When ordered InTe$_{0.5}$S$_{0.5}$ (Fmmm) is calculated with PBEsol, the V/N is 28 Å^3/atom.
When Ni$_{3}$Sn$_{4}$ (C2/m) (-1.5% uniaxial strain along [001]) is calculated with MACE-MPA-0 (machine-learned potential), the V/N is 18 Å^3/atom. Experimentally, unstrained Ni3Sn4 (C2/m) has a volume of 17.86 Å³/atom (diffraction).
When Cd$_{2}$Sb$_{2}$Te$_{5}$ (P-3m1) is calculated with LDA, the V/N is 29 Å^3/atom.
When BiO$_{2}$ (P4$_{2}$/mnm) (started as rutile) is calculated with r2SCAN+rVV10, the V/N is 15 Å^3/atom. When BiO2 (P21/m) is measured, the volume is 23.80 Å³/atom (298 K, diffraction).
When Ta3N5 (Cmcm) is calculated with PET-OMat-S (machine-learned potential), the V/N is 13 Å^3/atom. Experiment gives Ta3N5 (Cmcm) a volume of 12.82 Å³/atom (diffraction).
When FeCoNi2B4 (Pm) is calculated with SevenNet-l3i5 (machine-learned potential), the V/N is 8 Å^3/atom.
We ran GFN1-xTB (tight binding) on 3C-GaP and found that its V/N is 23 Å^3/atom. Measurements on GaP (F-43m) find a volume of 20.24 Å³/atom (diffraction).
We ran LDA on Sn$_{3}$P$_{4}$ (P6$_{3}$/m) and found that its V/N is 28 Å^3/atom.
When In$_{3}$Na$_{5}$O$_{4}$ (C2/m) is calculated with MACE-MPA-0 (machine-learned potential), the V/N is 20 Å^3/atom.
We ran PET-OMAD-S+D3(BJ) (machine-learned potential) on HfWO5 (I4mm) and found that its V/N is 19 Å^3/atom.
We ran LDA on ordered CuZnAs$_{0.25}$P$_{0.75}$ (P-43m) and found that its V/N is 14 Å^3/atom.
We ran PBE on Be$_{12}$Co (I4/mmm) and found that its V/N is 8 Å^3/atom.